Calculated properties

When PdTlKClBr₃ (#6) is calculated with r2SCAN, the energy of formation is -1.20 eV/atom. When BaPbHf2O6 (Imm2) is calculated with r2SCAN, the bulk modulus is 160 GPa. We ran r2SCAN on rhombohedral BTO (pressure: 15 GPa) (remark: doubtful: two programs disagree under PBEsol; without LO-TO splitting) and found that its top optical phonon is 529 cm-1. In experiments on BaTiO3 (R3m) at ambient pressure, the highest zone-centre phonon is 522 cm⁻¹ (single crystal, Raman scattering). When Sr₂KO₆I (#148) is calculated with PBEsol+D3(BJ), the energy of formation is -1.99 eV/atom. We ran HISS on rhombohedral bismuth telluride (#166) (-2.4% [11̄00] uniaxial strain) and found that its theoretical band gap is 0.99 eV. In the lab, unstrained Bi2Te3 (R-3m) shows a band gap of 0.15 eV (0 K). When Au₃Na₂KP₂ (#166) is calculated with r2SCAN, the hole mass (harmonic mean over directions) is 0.237 m_e. We ran HSE06 on NaYRuH6 (F-43m) and found that its theoretical band gap is 3.95 eV. When In4GaBAs6 (C222) is calculated with r2SCAN, the volume is 24.6 Å³/atom. We ran r2SCAN on CuSc4AlTe8 (P-42m) and found that its energy of formation is -0.91 eV/atom. When PdPt₆Mg (#225) is calculated with HSE06, the theoretical band gap is 0.00 eV. We ran WC on Co₉TiTa₂ (#164) ((0001) in-plane biaxial strain of +3%) and found that its density of states within about 0.4 eV of the Fermi level is 1.311 states/eV per atom. We ran r2SCAN+rVV10 on α-lead(II) oxide (biaxially strained by +3% in the (110) plane, cell otherwise fixed) and found that its energy relative to the unstrained cell is 10.25 meV/atom and its mean in-plane stress, positive in tension is 2.564 GPa. We ran MS-PBEl on tetragonal cesium superoxide and found that its theoretical band gap is 0.00 eV. When Ag3NbS2Se2 (Cmm2) is calculated with PBEsol, the elastic Debye temperature is 185.1 K. We ran rVV10 on Zr₃Se₂ (#139) and found that its density of states within about 0.2 eV of the Fermi level is 0.405 states/eV per atom, its shear modulus (Hill average) is 43.05 GPa, its Young's modulus (Hill average) is 105.0 GPa, its elastic constant C11 is 166.9 GPa, its elastic constant C12 is 91.51 GPa and its elastic constant C13 is 29.20 GPa. We ran PBEsol on Nb3Mo5 (Amm2) and found that its lowest optical phonon at the zone centre (negative if imaginary) is 146.2 cm⁻¹, its electron-phonon coupling constant λ is 0.287 and its electrons' mean free path at 300 K is 15.29 nm. When LiCsTe (#62) is calculated with PBEsol, the mean electron mass is 0.28 m_e. We ran r2SCAN on B₃N₂P (#119) (pressure: 20 GPa) and found that its change in volume is -6.238 %. When AgY (#63) is calculated with optB88-vdW, the volume is 24.4 Å³/atom. In the lab, AgY (Pm-3m) shows a volume of 23.52 Å³/atom (diffraction). We ran PBEsol on In₃SeS (#10) and found that its volume is 24.9 Å³/atom. When ordered Sn₀.₆Si₀.₂Ge₀.₂ (#160) is calculated with GFN1-xTB (tight binding), the volume is 29.1 Å³/atom. When anatase TiO2 (I41/amd) is calculated with PET-MAD-S 1.6 (machine-learned potential), the mean lattice thermal conductivity at 300 K is 8.748 W/(m K), the lattice thermal conductivity across the c axis at 300 K is 10.66 W/(m K), the lattice thermal conductivity along the c axis at 300 K is 4.926 W/(m K) and the mean lattice thermal conductivity at 300 K with a single isotope of each element is 8.772 W/(m K). Experimentally, TiO2 (I41/amd) has a thermal conductivity of 13.9 W/(m K) (film, 345 nm, in the basal plane, 295 K, beam-offset time-domain thermoreflectance) and a thermal conductivity of 4.3 W/(m K) (film, 345 nm, along c, 295 K, time-domain thermoreflectance). Experimentally, TiO2 (anatase, I41/amd) has a thermal conductivity of 5.7 W/(m K) (300 nm polycrystalline sputtered film, through-thickness, electrical conductivity below 3 S/m, pulsed light heating thermoreflectance). We ran PBEsol+DMFT on AgPt₂Pd₂La (#44) and found that its largest lasting moment of a d shell in the paramagnet is 0.038 μB, its largest instantaneous moment of a d shell is 0.755 μB and its mass enhancement of the quasiparticles is 1.026. We ran r2SCAN+D3(BJ)-ATM on Bi₂ZnMg₂CaN₆ (#1) and found that its volume is 15.0 Å³/atom. When Ga₂BaSe₄ (#87) is calculated with MACE-MPA-0 (machine-learned potential), the shear modulus (Hill average) is 6.64 GPa, the Young's modulus (Hill average) is 17.91 GPa, the elastic constant C11 is 34.25 GPa, the elastic constant C12 is 14.31 GPa, the elastic constant C13 is 5.61 GPa and the elastic constant C33 is 60.21 GPa. When AlHfSc₂C (#123) is calculated with PBEsol, the phonon-limited resistivity at 300 K is 23.9 μΩ cm. We ran PBEsol on Sr2HfS4 (Pbam) (+1% uniaxial strain along [010], other dimensions held) (remark: without LO-TO splitting) and found that its top optical phonon is 328 cm-1. When PtS (P42/mmc) (-2.4% biaxial strain in the (110) plane) is calculated with PBEsol, the volume is 18.2 Å³/atom. Measurements on unstrained PtS (P42/mmc) find a volume of 18.36 Å³/atom (diffraction). When ZnMgAsI (#166) is calculated with rVV10, the elastic constant C13 is 12.29 GPa, the elastic constant C33 is 45.40 GPa, the elastic constant C44 is 8.51 GPa and the Poisson's ratio (Hill average) is 0.298. When Zn₂CdMgTe₄ (#111) is calculated with PET-MAD-S 1.6+D3(BJ) (machine-learned potential) (remark: without LO-TO splitting), the top optical phonon is 278 cm-1. We ran PBEsol on InNaK₂Br₄ (#10) and found that its elastic Debye temperature is 159.7 K. We ran PET-OMat-S (machine-learned potential) on Ga₂Pt₃NiCa₄ (#8) and found that its energy of formation is -0.81 eV/atom.